First-principles data

* Nb5B6 in Cmmm, [010] axis strained uniaxially by +1.5%: r²SCAN unit cell dimension a 3.147 angstrom, unit-cell parameter b 23.14 angstrom, c-axis length 3.291 angstrom, mass density 7.338 g/cc, average nearest-neighbour interatomic distance 2.104 angstrom, shortest B nearest-neighbour distance 1.834 angstrom
* V2CrCu in P4/mmm: HSE06 Debye temperature from elastic constants 464.7 K
* CrNi7 in Fm-3m: MACE-MPA-0 (machine-learned potential) volume 11 Å^3/atom
* Ba3Ti2O7 in Imm2, (010) in-plane biaxial strain of -3%, no out-of-plane cell relaxation: PBEsol E(ε) − E(0) 27.51 meV per atom, average in-plane stress (σxx + σyy)/2 (tensile > 0) -11.47 GPa
* KYCl2Br2 in R3m: PET-OMat-S (machine-learned potential) lowest optical phonon frequency at Γ (imaginary shown as negative) 45.34 1/cm
* Ti10Mn8FeMo in I4/mmm: r²SCAN (remark: doubtful: the cells may be in different spin or electronic states, so their differences needn't come from the stated change) ΔEf 0.0 eV per atom
* AsO2 in Pmna: rev-vdW-DF2 volume 14 Å^3/atom [measured: AsO2 (Pnma): volume = 13.63 Å³/atom (diffraction)]
* CIN in P4/nmm: HSE06+D3 mass density 2.845 g/cc, average nearest-neighbour interatomic distance 1.438 angstrom, unit cell dimension a 5.505 angstrom, c-axis length 5.891 angstrom, average distance from the I site to its first coordination shell 1.998 angstrom